First-principles data

| Compound | Symmetry | Case | observed | Theory | Remark | Result |
|---|---|---|---|---|---|---|
| BaMgGe | P4/nmm | - | volume 28.42 Å³/atom (diffraction) | LDA | - | volume 27 Å³ per atom |
| Rh3Al | P4/mbm | substitutional cadmium impurity at the aluminum site (Cd(Al)), 1 in 8 | - | HSE06 | doubtful: it includes the strain energy of another functional's geometry | substitution energy 3.3 eV |
| BeZn5S3Se3 | Cm | neutral beryllium interstitial (Be(i)), 36-atom cell, from the pure elements | - | r²SCAN+rVV10 | doubtful: it includes the strain energy of another functional's geometry | formation energy 3.1 eV |
| Cs4Au2AsP | Amm2 | - | - | GGA-PBEsol | - | volume 34 Å³ per atom |
| CaSb2F12 | - | neutral fluorine vacancy (V(F)) (site 1 of 6) in a sheet, 30-atom cell | - | LDA | doubtful | electron affinity 7.6 eV |
| Sn2Se3 | Pnma | - | - | GGA-PBEsol | - | formation energy -0.4 eV per atom |
| Sc4PdNi3 | R-3m | (10-10) facet, 6.5 Å film | - | r²SCAN | - | surface energy 1.6 J/m² |
| Cu2ZnSnS4 | I-42m | substitutional germanium impurity at the zinc site (Ge(Zn)), 1 in 4 | - | r²SCAN | - | substitution energy 2.5 eV |
| Y3Sc3In2N8 | Pm | neutral indium vacancy (V(In)) (site 2 of 2), 32-atom cell | - | HSE06 | doubtful: the run may have ended in a false, metastable or unconverged electronic or spin state | calculated widest gap near the Fermi level 0.651 eV; calculated gap between filled and empty levels 0.000 eV; largest spin moment on one atom 0.557 μB |
| VRh2 | Fmmm | - | - | r²SCAN | - | volume 14 Å³ per atom |
| Cs2WOBr2Cl3 | Fmm2 | - | - | r²SCAN | - | density 4.297 g/cm³; mean distance to the nearest neighbour 2.575 Å; lattice constant a 10.03 Å; lattice constant b 10.50 Å; lattice constant c 10.74 Å; mean distance from Br to its nearest neighbour 2.552 Å |
| Ba2CuO3 | Immm | substitutional zinc impurity at the copper site (Zn(Cu)), 1 in 5 | - | GGA-PBEsol | - | lattice constant a 3.742 Å; lattice constant b 4.139 Å; lattice constant c 12.93 Å; mean distance from the doped site to its 4 nearest neighbours 2.037 Å; change in volume per atom 0.810 % |
| Pt2Zn4AlSi | P-6m2 | - | - | r²SCAN | - | density of states within about 0.2 eV of the Fermi level 0.142 states/eV per atom |
| Ba3Sc2BiO9 | P-3m1 | neutral scandium on the barium site (Sc(Ba)) (site 1 of 2), 30-atom cell | - | optB88-vdW | - | density of states within about 0.4 eV of the Fermi level 0.475 states/eV per atom |
| Na2Tl3Br5 | - | thin (100)-oriented layer, about 13 Å thick (on the ordered crystal's own axes) | - | HSE12+SOC | - | calculated smallest direct gap 3.609 eV |
| Al7P2As5 | Imm2 | neutral arsenic vacancy (V(As)) (site 3 of 3), 28-atom cell, from the pure elements | - | LDA | doubtful: it includes the strain energy of another functional's geometry | formation energy 4.1 eV |
| Ag4Al3 | R3m | - | - | PET-OMAD-S (machine-learned potential) | - | formation energy -0.1 eV per atom |
| Sc4Ru2ZnGa | R-3m | (11-20) surface, 11.4 Å film | - | rev-vdW-DF2 | - | density of states within about 0.2 eV of the Fermi level 0.759 states/eV per atom |
| Ti6MoCu | I4/mmm | neutral molybdenum vacancy (V(Mo)), 32-atom cell | - | r²SCAN+SOC | - | density of states within about 0.4 eV of the Fermi level 1.268 states/eV per atom |
| Ca3Mg2In2 | Immm | (100) facet, 9.3 Å film | - | SevenNet-0 (machine-learned potential) | - | surface energy 0.4 J/m² |
| Ba3Zn2Sn4 | C2/m | - | - | GGA-PBEsol | - | density of states within about 0.4 eV of the Fermi level 0.352 states/eV per atom |
| PtPd3Bi8 | R-3 | neutral platinum on the bismuth site (Pt(Bi)) (next to 1 Bi and 3 Pd), 24-atom cell | - | r²SCAN | - | density of states within about 0.4 eV of the Fermi level 0.465 states/eV per atom |
| Ti2SiF2 | P-3m1 | - | - | rev-vdW-DF2 | - | volume 13 Å³ per atom |
| CsIBr | Cm | - | - | HSE06 | - | calculated band gap 2.8 eV |
| RbKSe5 | Cm | - | - | HSE06 | - | electron effective mass 0.65 electron masses |
| CdGa4Bi4S | R3m | (010) facet, 8.9 Å film | - | GGA-PBEsol | - | surface energy 0.3 J/m² |
| AlNbO4 | P21212 | (010) facet, 4.9 Å film | - | HSE06 | - | ionization energy 7.6 eV |
| gamma-TiAl | P4/mmm | K substituting for Ti, 1 in 16 | - | r²SCAN | - | lattice constant a 2.850 Å; lattice constant c 4.075 Å; mean distance from the doped site to its 12 nearest neighbours 2.970 Å; change in volume per atom 3.131 % |
| NiWO4 | P2/c | - | ordered moment 2.25 μB (single crystal, for Ni, single-crystal neutron diffraction) | GGA-PBEsol | not the ground state | largest spin moment on one atom 1.528 μB |
| Sr4Ca6Pd3Ir | P1 | - | - | PET-MAD-S 1.6 (machine-learned potential) | - | bulk modulus 26 GPa |
| Co2PdSe4 | C2/m | - | - | r²SCAN | - | mean distance from Pd to its 7 nearest neighbours 2.656 Å; mean distance from Co to its 7 nearest neighbours 2.478 Å |
| CdAt2 | R-3m | 2D form, 2 layers | - | HSE06+D3 | - | electron affinity 3.8 eV |